Calculated properties

At the r2SCAN level, SrMg2Au2Ga2 (R-3m) shows a volume per atom of 22 Å^3/atom.
According to r2SCAN, Rh6 Si4 U1 (P-6m2) has a volume per atom of 14 Å^3/atom.
At the r2SCAN level, Ag2Cr3TaS8 (Pmna) shows a volume per atom of 19 Å^3/atom.
At the r2SCAN level, La2CoGa7 (P-4m2) shows a volume per atom of 20 Å^3/atom.
According to r2SCAN+rVV10, Bi2 Mg2 Sr1 (P-3m1) has a volume per atom of 32 Å^3/atom.
According to r2SCAN+U+rVV10, Br8 Cs1 Sn2 V1 (P-1) has a volume per atom of 33 Å^3/atom.
At the r2SCAN level, Ge1 Ni1 Si1 Zr2 (C2/m) shows a volume per atom of 16 Å^3/atom.
According to r2SCAN, B2 Eu2 Mg1 O6 (C2/m) has a volume per atom of 11 Å^3/atom.
As measured, Al2 B8 Ba4 Cl3 Na1 O18 (P42nm) has a volume of 13.74 Å³/atom (293 K, diffraction). At the r2SCAN level, Al2 B8 Ba4 Cl3 Na1 O18 (P4₂nm) shows a volume per atom of 14 Å^3/atom.
At the r2SCAN level, P2 Si1 Zr1 (Pm) shows a volume per atom of 17 Å^3/atom.
At the r2SCAN+rVV10 level, Ba1 Bi1 Pt1 (P-6m2) shows a volume per atom of 31 Å^3/atom.
At the r2SCAN level, Ba1 In1 Sn6 (Amm2) shows a volume per atom of 30 Å^3/atom.
At the r2SCAN level, Mg3 S4 Sc1 (I4/mmm) shows a volume per atom of 18 Å^3/atom.
According to r2SCAN, Ir2 Ni1 (I4/mmm) has a volume per atom of 13 Å^3/atom.
According to r2SCAN+rVV10, C₇H₅ClN₂O₃ (P2₁/c) has a volume per atom of 10 Å^3/atom.
According to r2SCAN, Nb1 Ni3 Pd2 (Cmmm) has a volume per atom of 13 Å^3/atom.
According to r2SCAN+rVV10, Fr1 Mn5 Te8 (C2/m) has a volume per atom of 28 Å^3/atom.
At the r2SCAN level, Am1 F4 Fr2 O2 (C2/m) shows a volume per atom of 21 Å^3/atom.
According to r2SCAN+rVV10, Cl10 Co1 Pm6 (P-1) has a volume per atom of 29 Å^3/atom.
According to r2SCAN, Eu2 Ir3 Rh1 (R-3m) has a volume per atom of 18 Å^3/atom.
At the r2SCAN+rVV10 level, C₁₅H₉F₅N₂O₂ (P-1) shows a volume per atom of 10 Å^3/atom.
According to r2SCAN, Al10 O48 Si14 Sr5 (P1) has a volume per atom of 14 Å^3/atom.
According to r2SCAN+U, Ni2 O24 P6 Ti3 V1 (P1) has a volume per atom of 12 Å^3/atom.
Experiment gives Ba1 Sn1 (Cmcm) a volume of 38.53 Å³/atom (diffraction). According to r2SCAN, Ba1 Sn1 (Cmcm) has a volume per atom of 40 Å^3/atom.